* WC-type zirconium monosulfide in #187: r²SCAN unit cell dimension a 3.456 Å, unit-cell parameter c 3.462 Å, density 5.718 g/cc, average nearest-neighbor distance 2.641 Å, average nearest-neighbor distance around S (CN = 6) 2.641 Å [experiment: a = 3.446, c = 3.445 Å (powder)]